{"compound": "Nb2V2B3", "space_group": "C2/m", "method": "optB88-vdW", "remark": "doubtful: it includes the strain energy of another functional's geometry", "formation energy per atom [eV atom⁻¹]": -0.38}
{"compound": "K5PtAuO2", "space_group": "P4/mmm", "method": "r2SCAN meta-GGA", "formation energy per atom [eV atom⁻¹]": -0.86}
{"compound": "Ta2Au9Ni", "space_group": "P4/mmm", "method": "SevenNet-0 (machine-learned potential)", "formation energy per atom [eV atom⁻¹]": 0.03}
{"compound": "CdTiCl6", "space_group": "R-3", "method": "PET-OMat-S (machine-learned potential)", "formation energy per atom [eV atom⁻¹]": -1.51}
{"compound": "Ca2CrSbO6", "space_group": "C2/m", "method": "OFR2", "remark": "doubtful: it includes the strain energy of another functional's geometry", "formation energy per atom [eV atom⁻¹]": -2.38}
{"compound": "Ga6PSb5", "space_group": "Pmmm", "method": "DFT (PBEsol)", "formation energy per atom [eV atom⁻¹]": 0.12}
{"compound": "α-silver antimony sulfide", "space_group": "C2/c", "system": "initially C2/c", "observed": "AgSbS2 (phase not stated): formation enthalpy -103 kJ/mol (298 K, EMF)", "method": "DFT (PBEsol)", "formation energy per atom [eV atom⁻¹]": -0.21}
{"compound": "LiGe2P3", "space_group": "Cc", "method": "PBEsol+D3(BJ)", "remark": "doubtful: it includes the strain energy of another functional's geometry", "formation energy per atom [eV atom⁻¹]": -0.13}
{"compound": "lanthanum antimonide", "space_group": "P63/mmc", "observed": "LaSb (Fm-3m): formation enthalpy -261.1 kJ/mol (300 K, direct-reaction isoperibol calorimetry)", "method": "BEEF-vdW", "formation energy per atom [eV atom⁻¹]": -1.12}
{"compound": "ScNbCu4Ga2", "space_group": "P4/mmm", "method": "DFT (PBEsol)", "formation energy per atom [eV atom⁻¹]": -0.08}
{"compound": "ZrVS3Se", "space_group": "Pm", "method": "r2SCAN meta-GGA", "remark": "doubtful: it includes the strain energy of another functional's geometry", "formation energy per atom [eV atom⁻¹]": -1.30}
{"compound": "NbAu4", "space_group": "I4/m", "method": "HSE06 hybrid DFT", "formation energy per atom [eV atom⁻¹]": 0.01}
{"compound": "Ti3FeRh2", "space_group": "P4/mmm", "method": "MS-B86bl", "formation energy per atom [eV atom⁻¹]": -0.68}
{"compound": "BaLaTi2S5", "space_group": "P4/mmm", "method": "HSE06 hybrid DFT", "remark": "doubtful: it includes the strain energy of another functional's geometry", "formation energy per atom [eV atom⁻¹]": -1.86}
{"compound": "Sn3GeSe8", "space_group": "P-3m1", "method": "rev-vdW-DF2", "formation energy per atom [eV atom⁻¹]": -0.28}
{"compound": "In2Ga4PSb5", "space_group": "P3m1", "method": "r2SCAN+D4", "formation energy per atom [eV atom⁻¹]": -0.16}
{"compound": "Pb2LaNbO6", "space_group": "C2/m", "method": "DFT-LDA", "remark": "doubtful: it includes the strain energy of another functional's geometry", "formation energy per atom [eV atom⁻¹]": -2.52}
{"compound": "Ga2Ge2Te7", "space_group": "C2/m", "method": "r2SCAN-L", "remark": "doubtful: it includes the strain energy of another functional's geometry", "formation energy per atom [eV atom⁻¹]": 0.05}
{"compound": "Cu3In2", "space_group": "C2/m", "method": "BEEF-vdW", "remark": "doubtful: it includes the strain energy of another functional's geometry", "formation energy per atom [eV atom⁻¹]": 0.11}
{"compound": "HfW2Si2C5", "space_group": "R3m", "method": "HSE06 hybrid DFT", "remark": "doubtful: it includes the strain energy of another functional's geometry", "formation energy per atom [eV atom⁻¹]": 0.28}
{"compound": "LaFBr2", "space_group": "P63/mmc", "method": "PBEsol+D3(BJ)", "remark": "doubtful: it relaxed to a cell whose proportions differ from the given one's by over 8%", "formation energy per atom [eV atom⁻¹]": -3.20}
{"compound": "Sr2Tl2Se5", "space_group": "Ima2", "method": "DFT (PBEsol)", "formation energy per atom [eV atom⁻¹]": -0.91}
{"compound": "RbCuGe2", "space_group": "P42/mmc", "method": "WC", "remark": "doubtful: it includes the strain energy of another functional's geometry", "formation energy per atom [eV atom⁻¹]": 0.55}
{"compound": "Ti2Si2MoC5", "space_group": "P3m1", "method": "WC", "remark": "doubtful: it includes the strain energy of another functional's geometry", "formation energy per atom [eV atom⁻¹]": 0.07}